DFT results

| Compound | Space group | System | Method | Remark | Result | experiment |
|---|---|---|---|---|---|---|
| Ga2NP | P-3m1 | fixed Al2NP cell | LDA (VWN) | - | near-Fermi-level density of states (DOS, window half-width ≈ 0.2 eV) 0.293 states/eV per atom; Fermi velocity averaged over the Fermi surface 10.09 10⁵ m/s | - |
| cadmoselite (cadmium(II) selenide) | - | - | PBE0@PBE | - | calculated band-gap energy 2.18 eV | band gap 1.74 eV (300 K) |
| SnSi5C6 | Cm | (001) biaxial strain, ε = -2.4% | PBEsol | - | effective mass of electrons 0.37 m_0 | - |
| FeBiGaO4 | Imma | - | r²SCAN | - | largest single-site spin moment (m_max) 3.650 μB | - |
| WO3 (tungstia) | Cmcm | uniaxially strained by -3% along [100], zero transverse strain | r²SCAN | doubtful | directionally averaged hole effective mass (harmonic mean) 1.556 m_0 | - |
| InGaSSe | - | 2D sheet | PET-MAD-S 1.6 (machine-learned potential) | - | average in-plane Young's modulus of the sheet 60.85 N/m | - |
| WO2 | Pa-3 | on the lattice of SnO2 | PBEsol | - | mean NN distance 2.091 angstrom; ⟨d_NN⟩ (W site, 6-fold coordination) 2.091 angstrom | - |
| KV2O5 | Pmmn | - | PBEsol | - | compression modulus 43 GPa | - |
| Pd2AgRu | Fm-3m | - | PBEsol | without LO-TO splitting | top zone-centre optical mode 193 cm⁻¹ | - |
| In2Ga5AlN8 | P3m1 | +0.8% biaxial strain in the (0001) plane | PBE | - | directionally averaged hole effective mass (harmonic mean) 0.549 m_0; strain energy 1.602 meV/atom; direction-averaged in-plane stress σ_ip (positive for tension) 2.596 GPa | - |
| CoNi7Si3Ge | Pm | +1.2% uniaxial strain along [001] | PBEsol | - | longest Co–X distance (X = first-shell neighbor) 2.674 angstrom; ⟨ε_⊥⟩ -0.416 % | - |
| orthorhombic nickel monogermanide | Pnma | - | vdW-DF-C09 | - | near-Fermi-level density of states (DOS, window half-width ≈ 0.2 eV) 0.311 states/eV per atom | - |
| NaCl-type mercury(II) telluride | - | - | LDA | - | total DOS at the Fermi energy 0.529 states/eV per atom; Fermi velocity averaged over the Fermi surface 9.231 10⁵ m/s | - |
| SnSi4Ge5 | Cm | +0.8% uniaxial strain along [001] | HSE06 | - | calculated band-gap energy 0.93 eV | - |
| PtNiGeSi | Pmn21 | - | PBEsol | - | longest Ge–X distance (X = first-shell neighbor) 2.823 angstrom | - |
| Pb2HfTiO6 | P4mm | - | LAK | - | mean atomic volume 13.8 A^3/atom | - |
| w-BN | P63mc | +1.5% biaxial strain in the (0001) plane | non-SCC DFTB (tight binding) | - | calculated E_g^dir 8.399 eV | BN (hexagonal (layered), P63/mmc): smallest direct gap 6.42 eV (film, 300 K, photocurrent excitation spectroscopy) |
| B27 titanium monosilicide | - | +3% strain applied along the [001] axis | PET-OMat-S (machine-learned potential) | - | strain energy 10.33 meV/atom; applied uniaxial stress (σ > 0 for tension) 7.184 GPa | - |
| Mo4S5Se3 | Cm | (100) biaxial strain, ε_∥ = -3.6%, ε_⊥ = 0 | vdW-DF2 | - | directionally averaged hole effective mass (harmonic mean) 1.155 m_0; strain energy 37.58 meV/atom; direction-averaged in-plane stress σ_ip (positive for tension) -8.323 GPa | - |
| Ga7P5As2 | R3m | (10-10) biaxial strain, ε = +3% | PBE | - | calculated E_g^dir 0.432 eV | - |
| CdMgSe2 | Cm | - | HSE06 | - | calculated band-gap energy 2.39 eV | - |
| ScZnAlO4 | R3m | (0001) biaxial strain, ε = -1% | vdW-DF-cx | - | effective mass of electrons 0.41 m_0 | - |
| Pt2GeSi | Pmc21 | -0.8% strain applied along the [100] axis | rVV10 | - | near-Fermi-level density of states (DOS, window half-width ≈ 0.2 eV) 0.237 states/eV per atom | - |
| fcc gold | - | - | PBE | - | near-Fermi-level density of states (DOS, window half-width ≈ 0.2 eV) 0.293 states/eV per atom; Fermi velocity averaged over the Fermi surface 13.24 10⁵ m/s | - |
| WS2 (tungsten(IV) sulfide) | P63/mmc | (0001) biaxial strain, ε_∥ = +4.5%, ε_⊥ = 0 | PBE+D3(BJ) | - | lowest ω_opt(Γ) (< 0 if imaginary) 22.37 cm⁻¹; mean electronic dielectric constant ε_∞ 12.11 | unstrained WS2 (3R, R3m): electronic permittivity 6.8 (along c, from reflectance at 0.83 um, at liquid-nitrogen temperature) |
| Al2SeS | - | 2D sheet, both in-plane lattice constants changed by +3% | PBEsol | - | E_vac − E_CBM 4.10 eV | - |
| W2CoGa | Fm-3m | - | r²SCAN | - | near-Fermi-level density of states (DOS, window half-width ≈ 0.2 eV) 0.951 states/eV per atom; Fermi velocity averaged over the Fermi surface 3.813 10⁵ m/s; spin polarisation in the vicinity of the Fermi level -15.54 %; largest single-site spin moment (m_max) 1.795 μB | - |
| NaLiSn4As4 | P2/m | -0.8% biaxial strain in the (001) plane | r²SCAN | - | mean atomic volume 24.7 A^3/atom | - |
| Mo2SeS3 | - | 2D sheet | PW91 | - | ionization energy 5.80 eV | - |
| Ga3AlN4 | P3m1 | - | PBEsol | - | elastic Debye temperature θ_D 664.9 K | - |
| BiFe2SbO6 | Cm | - | PBE | - | ⟨d_NN⟩ (Fe site, 6-fold coordination) 2.193 angstrom | - |
| TiWO5 | Amm2 | - | PBE | - | ΔE_f -2.54 eV/atom | - |